We ran LAK on NiWO4 (P2/c) (on the r2SCAN+U structure) and found that its calculated VBM–CBM gap is 2.55 eV. Measurements on NiWO4 (P2/c) find a band gap of 3.0 eV (monoclinic wolframite, powder, 300 K, optical absorption).
We ran revPBE+D3 on BiTeI (bismuth telluroiodide) (P3m1, no. 156) and found that its lattice parameter a is 4.311 angstrom and its c-axis lattice parameter is 6.746 angstrom. Experimentally, it has a = 4.31, c = 6.83 Å (CdI2 type (C6)).
When rock-salt lithium chloride (Fm3̄m, no. 225) is calculated with DFT-r2SCAN, the ΔE_f is -2.07 eV atom⁻¹. In experiments on it, the formation enthalpy is -408.3 kJ/mol, or -2.116 eV per atom (at 298 K).
We ran DFT-r2SCAN on ZrCl₄ (zirconium tetrachloride) (P2/c, no. 13) and found that its calculated minimum direct energy gap is 4.10 eV.
We ran DFT-PBEsol on NaCl-type rubidium bromide and found that its lattice parameter a is 6.845 angstrom. Measurements on it find a = 6.889 Å (fcc, 298 K).
When Li2TiGeO5 (P4/nmm) is calculated with revPBE+D3 (remark: of the electrons alone, at long wavelengths), the n is 1.93 and the birefringence magnitude is 0.0913.
When Sr3Cr2O8 (R-3m) is calculated with HSE06+D3, the ΔE_f is -2.52 eV atom⁻¹.
We ran evGW0 on δ-cesium lead iodide (Pnma, no. 62) (structure from r2SCAN with the rVV10 vdW correction) and found that its calculated VBM–CBM gap is 4.14 eV.
We ran DFT (LDA) on β-pyrochlore KOs₂O₆ and found that its average volume per atom is 13.9 A^3/atom. When it is measured, the volume is 14.25 Å³/atom (diffraction).
We ran G₀W₀@r²SCAN on Bi₁₂TiO₂₀ (I23, no. 197) (based on the r2SCAN crystal structure) and found that its calculated minimum direct energy gap is 4.16 eV.
We ran r²SCANh on TeCl₄ (tellurium tetrachloride) (C2/c, no. 15) and found that its calculated VBM–CBM gap is 3.96 eV.
When CrB-type nickel monoboride is calculated with r²SCAN-L, the ΔE_f is -0.20 eV atom⁻¹. Measurements on it find a formation enthalpy of -46.4 kJ/mol (orthorhombic, 298 K).
We ran BEEF-vdW on brownmillerite Sr₂Co₂O₅ (Ima2, no. 46) and found that its magnetic moment per atom is 0.10 Bohr magnetons per atom.
We ran HSE06 with spin-orbit coupling on rock-salt calcium telluride (structure from r2SCAN with the rVV10 vdW correction) and found that its calculated VBM–CBM gap is 1.98 eV. Measurements on CaTe (Fm-3m) find an optical gap of 4.1 eV.
We ran RPBE on H₃PO₄ (phosphoric acid) (P2₁/c, no. 14) (remark: it relaxed far from the starting structure) and found that its ΔE_f is -1.40 eV atom⁻¹. Measurements on it find a formation enthalpy of -1279 kJ/mol (298.15 K).
When Tl₂Te₃ (dithallium tritelluride) (Cc, no. 9) is calculated with DFT-r2SCAN, the average volume per atom is 36.6 A^3/atom. Measurements on it find a volume of 32.91 Å³/atom (diffraction).
We ran optB88-vdW on La₄Cu₆MnS₁₀ (P1̄, no. 2) and found that its lattice parameter a is 6.591 angstrom, its unit-cell edge length b is 7.335 angstrom, its c-axis lattice parameter is 8.852 angstrom, its unit cell angle ∠(b, c) is 83.42 deg, its β is 74.40 deg and its lattice angle γ is 89.82 deg.
When GdVO₄ (gadolinium vanadate) (I4₁/amd, no. 141) is calculated with DFT-HSE06, the lattice parameter a is 7.222 angstrom and the c-axis lattice parameter is 6.325 angstrom. When it is measured, a = 7.211, c = 6.35 Å (zircon type, X-ray diffraction).
We ran LAK on CdMoTeO₆ (cadmium telluromolybdate) (P4̄2₁m, no. 113) and found that its lattice parameter a is 5.324 angstrom and its c-axis lattice parameter is 9.220 angstrom. Experimentally, CdMoTeO6 (P-421m) has a = 5.286 Å (tetragonal).
We ran r²SCANh on ScCl3 (R-3) and found that its ΔE_f is -2.48 eV atom⁻¹. Experiment gives ScCl3 (R-3) a formation enthalpy of -220.8 kcal/mol, or -2.394 eV/atom (298 K).
We ran PBE+D3 on LiYbW₂O₈ (P2/c, no. 13) and found that its ΔE_f is -2.43 eV atom⁻¹.
When TiB (Pnma) is calculated with optB86b-vdW, the lattice parameter a is 6.092 angstrom, the unit-cell edge length b is 3.045 angstrom and the c-axis lattice parameter is 4.545 angstrom. Experimentally, it has a = 6.12, b = 3.06, c = 4.56 Å (diffraction, on the paper's own axes).
We ran optB86b-vdW on rock-salt silver bromide and found that its compression modulus is 47 GPa. Measurements on it find a bulk modulus of 40.7 GPa (298 K, adiabatic).
We ran HSEsol on zinc-blende aluminum phosphide (F4̄3m, no. 216) and found that its calculated minimum direct energy gap is 4.19 eV. Experiment gives it a smallest direct gap of 3.62 eV (experimental value from Madelung's handbook).